DFT results

| Crystal | Space group | Method | Remark | Energy of formation [eV/atom] | observed |
|---|---|---|---|---|---|
| Sn4S7Se | R3m, #160 | DFT (LDA) | - | -0.48 | - |
| NiLuSi3 | Cmmm, #65 | DFT (PBE) | - | -0.66 | - |
| In3PAs2 | Imm2, #44 | PET-OMat-S (machine-learned potential) | - | -0.23 | - |
| Hg4S3Se | P3m1 | SevenNet-l3i5 (machine-learned potential) | - | -0.15 | - |
| Cd2CaPSb | P3m1, #156 | MACE-MPA-0 (machine-learned potential) | - | -0.49 | - |
| In2PAs | Cm, #8 | DFT (PBE) | - | -0.23 | - |
| GaSbSeTe2 | R3m, #160 | r²SCAN+rVV10 | doubtful: it includes the strain energy of another functional's geometry | -0.23 | - |
| Al2Ga5LaO12 | R3, #146 | DFT (PBEsol) | - | -2.38 | - |
| GeCO4 | P2_1, #4 | PBE+D3 | - | -1.16 | - |
| BaO | P4/nmm | DFT (LDA) | - | -2.74 | BaO (Fm-3m): formation enthalpy = -558.2 kJ/mol (298 K) |
| Mn2PdZn | P4/mmm | PET-OMat-S (machine-learned potential) | not the ground state | -0.07 | - |
| CrLa2CaO6 | R-3, #148 | revPBE | - | -2.82 | - |
| CdHgZnTe3 | Imm2 | DFT (LDA) | - | -0.28 | - |
| PbCdCa3Li3 | R-3m, #166 | DFT (PBEsol) | - | -0.14 | - |
| Ge2Bi2Te5 | Cm, #8 | DFT (PBEsol) | - | -0.10 | Ge2Bi2Te5 (P-3m1): formation enthalpy = -210 kJ/mol (powder, 298 K, EMF of concentration cells) |
| Li2AuAgZn2 | P-6m2 | DFT (PBE) | - | -0.29 | - |
| LiBS2 | I-42d | PET-OMAD-S (machine-learned potential) | - | -0.85 | - |
| Bi10Hf3Mg2Ba3 | Amm2, #38 | r²SCAN+rVV10 | doubtful: it includes the strain energy of another functional's geometry | -0.30 | - |
| PtCs2H3F3 | Fmm2, #42 | PET-MAD-S 1.6 (machine-learned potential) | - | -1.47 | - |
| ScSbSe2Te | R3m, #160 | r²SCAN+rVV10 | doubtful: it includes the strain energy of another functional's geometry | -0.96 | - |
| Na2Cl3 | R-3c, #167 | rSCAN | doubtful: it includes the strain energy of another functional's geometry | -1.40 | - |
| GaIn3Se4 | Cmmm, #65 | PET-MAD-S 1.6 (machine-learned potential) | - | -0.52 | - |
| cubic cesium lead chloride | - | vdW-DF-cx | - | -1.81 | - |
| potassium tetrafluoroargentate(II) | C2/m, #12 | SevenNet-l3i5 (machine-learned potential) | - | -2.13 | - |
| Ti2CO2 | I-4m2, #119 | DFT (LDA) | doubtful: it includes the strain energy of another functional's geometry | -1.95 | - |
| InAlP2 | P-6m2 | PET-OMat-S (machine-learned potential) | - | -0.12 | - |
| TiNbN2 | Imma | DFT (r2SCAN) | - | -1.57 | - |
| ZnMnS2 | Cm, #8 | DFT (PBEsol) | doubtful: it includes the strain energy of another functional's geometry | -0.76 | - |
| TiAlBaLaO6 | F-43m, #216 | DFT (PBE) | - | -3.17 | - |
| ZrNbSrBaO6 | Pmmm, #47 | LAK | doubtful: it includes the strain energy of another functional's geometry | -3.32 | - |
| D024 Pt3Hf | P6_3/mmc, #194 | DFT (r2SCAN) | - | -1.15 | formation enthalpy = -513 kJ/mol (298 K) |
| Sn3Si | R3m, #160 | PET-MAD-S 1.6 (machine-learned potential) | - | 0.12 | - |